r2SCAN+rVV10 gives Cs3K2AuSb2 in P63/mmc an average volume per atom of 44.0 Å³ per atom.
DFT-r2SCAN predicts that Li2TiGeO5 in Pmn21 has an average volume per atom of 10.7 Å³ per atom.
rev-vdW-DF2 gives TlSbTe2 (thallium antimony telluride) in R-3m an average volume per atom of 33.8 Å³ per atom. Measurements on it find a volume of 32.93 Å³/atom (diffraction).
DFT-PBE predicts that CuIrTe3 (copper iridium telluride) in R3m has an average volume per atom of 25.4 Å³ per atom.
DFT-r2SCAN gives Mg2Si (magnesium silicide) in P63/mmc an average volume per atom of 18.6 Å³ per atom. Experimentally, Mg2Si (Fm-3m) has a volume of 21.22 Å³/atom (diffraction).
DFT-PBEsol gives VMoP2 in P-6m2 an average volume per atom of 13.5 Å³ per atom.
DFT-r2SCAN gives Lu3B2N3 in Cmmm an average volume per atom of 11.5 Å³ per atom.
DFT-r2SCAN gives KPd3As4 in P6/mmm an average volume per atom of 25.8 Å³ per atom.
DFT-r2SCAN gives VMoO5(OH) in P1 an average volume per atom of 12.0 Å³ per atom.
DFT-r2SCAN predicts that chalcopyrite NaPN2 has an average volume per atom of 10.7 Å³ per atom. As measured, NaPN2 (I-42d) has a volume of 10.78 Å³/atom (diffraction).
DFT-r2SCAN predicts that RuRhAs2 (ruthenium rhodium arsenide) in Pmn21 has an average volume per atom of 15.4 Å³ per atom.
DFT-r2SCAN gives NaBi2InO6 (sodium bismuth indium oxide) in R3 an average volume per atom of 14.0 Å³ per atom.
DFT-r2SCAN predicts that KZn2ScTe4 in C2/m has an average volume per atom of 32.2 Å³ per atom.
r2SCAN+rVV10 predicts that Hg3Ga2S2Br4 in P-1 has an average volume per atom of 27.7 Å³ per atom.
DFT-r2SCAN gives Sr2PdH5 (strontium palladium hydride) in I4mm an average volume per atom of 12.9 Å³ per atom.
DFT-PBE gives CoOsP6 in C2/m an average volume per atom of 15.5 Å³ per atom.
r2SCAN+rVV10 predicts that CaSn3As4 (calcium tin arsenide) in R-3m has an average volume per atom of 23.8 Å³ per atom.
r2SCAN+rVV10 gives Hf5N4Se4 in P2/m an average volume per atom of 17.1 Å³ per atom.
r2SCAN+rVV10 gives intermetallic BaPtBi in P213 an average volume per atom of 31.7 Å³ per atom.
DFT-r2SCAN predicts that Li3Cu2P2 (lithium copper phosphide) in R-3m has an average volume per atom of 14.4 Å³ per atom.
DFT-r2SCAN predicts that SrGaN (strontium gallium nitride) in Cmcm has an average volume per atom of 19.5 Å³ per atom.
DFT-r2SCAN gives intermetallic Pd3Pt5 in Cmcm (spin polarisation off) an average volume per atom of 15.3 Å³ per atom.
DFT-r2SCAN predicts that BiBr (bismuth monobromide) in Cmcm has an average volume per atom of 36.6 Å³ per atom. When BiBr (C2/m) is measured, the volume is 33.90 Å³/atom (diffraction).
DFT-r2SCAN predicts that NaBa2(HF2)F4 in C2/m has an average volume per atom of 16.3 Å³ per atom.